Within HSE06, ordered PtAl0.25Ga0.75Ge in P-43m (uniaxial [001] strain of +2%, laterally clamped) is found to have a mean density of states in a window of roughly ±0.4 eV centred on E_F of 0.261 states/eV per atom, a strain energy of 3.431 meV atom⁻¹ and a σ_uniaxial (tensile > 0) of 3.099 GPa.
MgAu2O4 in I41/a was studied in r2SCAN, where its V/N equals 11.8 Å³/atom.
Ag2FeSnS4 in Fmm2 was studied in HSEsol, where its largest local magnetic moment (spin contribution) equals 3.505 μ_B.
Within r2SCAN, NiAl4 in R-3m (remark: without LO-TO splitting) is found to have a highest optical phonon frequency at Γ of 347 1/cm.
TiRuRhSn in F-43m was studied in revTPSS, where its mean density of states in a window of roughly ±0.2 eV centred on E_F equals 1.174 states/eV per atom and its mean magnitude of the group velocity on the Fermi surface equals 1.892 10⁵ m/s.
GeZr4S3Se7 in P3m1 was studied in rVV10, where its elastic constant C44 equals 8.45 GPa and its Poisson's ratio from the Hill-averaged bulk and shear moduli equals 0.265.
PbGeSe2 in P4/nmm (on the lattice of PbSnSe2) was studied in HSE06, where its calculated bandgap equals 0.86 eV.
Within HSE06+D3(BJ), PdGeS4 in P-1 is found to have a calculated bandgap of 1.01 eV.
Cu2NbAs2 in P-3m1 was studied in PBEsol (remark: without LO-TO splitting), where its highest optical phonon frequency at Γ equals 241 1/cm.
ordered PtS1.75Te0.25 in R3m (cell parameters taken from Mo4S7Te) was studied in PET-MAD-S 1.6 (machine-learned potential), where its minimum optical phonon frequency ω_min at the Γ point (imaginary modes negative) equals 89.22 1/cm.
Within TASK, GeSi5 in Imm2 (-0.75% uniaxial strain along [010]) is found to have a calculated bandgap of 0.91 eV.
ordered HfS1.5Se0.5 in Pm (under biaxial strain of -1.5% in the (100) plane) was studied in HSE06+D3, where its calculated bandgap equals 1.30 eV.
purple plague (AuAl2) in Fm-3m (-1% biaxial strain in the (111) plane) was studied in EAM (force field), where its V/N equals 20.2 Å³/atom. In experiments on unstrained AuAl2 (Fm-3m), the volume is 18.00 Å³/atom (diffraction).
In4NAs3 in Pmm2 was studied in PET-OMAD-S (machine-learned potential), where its formation energy from the elements equals -0.05 eV/atom.
Within PET-OMat-S (machine-learned potential), CsAgHfF6 in P312 ([1-100], [11-20] shear strain component = +6.75%) is found to have a strain energy of 1.559 meV atom⁻¹ and a shear component of the stress tensor of 0.328 GPa.
K2Zn2AsSb in P-6m2 was studied in PBEsol (remark: without LO-TO splitting), where its highest optical phonon frequency at Γ equals 230 1/cm.